Calculated properties

r²SCAN gives RbNa2AgO2 (rubidium sodium silver oxide) (space group Pnnm) a r2SCAN coherence fraction κ_C/(κ_P + κ_C) at 300 K of 11 %, a highest-to-lowest directional ratio of lattice thermal conductivity κ_l at 300 K obtained by solving the BTE with r2SCAN force constants of 1.40, a lowest principal lattice thermal conductivity at 300 K from the phonon Boltzmann equation with r2SCAN force constants of 1.57 W/(m K), an average frequency-normalised phonon broadening at 300 K at the r2SCAN level of 3.9 %, a lattice thermal conductivity along the most conductive direction at 300 K (BTE, r2SCAN) of 2.20 W/(m K) and a Λ_50 at 300 K (phonon BTE, r2SCAN) of 7.6 nm.
r2SCAN+rVV10 predicts that Be2 Ge1 Si1 Zr2 (space group P-6m2) has a volume per atom of 14.8 A^3/atom.
r²SCAN predicts that the Sc-Pd-Ga compound ScPdGa (space group Pnma) has a flat-surface solar absorptance of 42 %, a plasmonic quality factor −ε_1/ε_2 at 633 nm of 0.22, a reflectance R at λ = 633 nm of 52 %, a light transmittance τ_v of a layer of thickness 10 nm under daylight illumination of 34 %, a polarised reflectance contrast ΔR at 633 nm of 12 points and a second-largest principal plasma energy ħω_p as a fraction of the largest of 0.79.
r²SCAN predicts that half-Heusler ScNiSb has a high-frequency dielectric constant of 16.63, a lowest Γ-point optical vibrational wavenumber of 200 cm^-1 and a maximum zone-center phonon frequency with LO-TO splitting of 265 cm^-1.
HSE gives NbSbO4 (space group Pna21) a theoretical smallest direct band-gap energy E_g,dir of 3.73 eV and a theoretical E_g (with SOC) of 3.64 eV. In the lab, it shows a band gap of 3.1 eV (powder) and a band gap of 3.1 eV (powder, diffuse reflectance).
r2SCAN, averaged at 300 K predicts that stannous selenide (space group P2_1/m) has a mean hole effective mass m_h* of 0.16 mₑ. Experimentally, SnSe (Pnma) has a hole mass of 0.35 m_e (photoemission).
r2SCAN+rVV10 gives lead fluoride iodide (space group Pnma) a magnetization M of 0.00 μB/atom.
r²SCAN predicts that TaNbTc2 (space group Fm-3m) has a magnetization M of 0.00 μB/atom.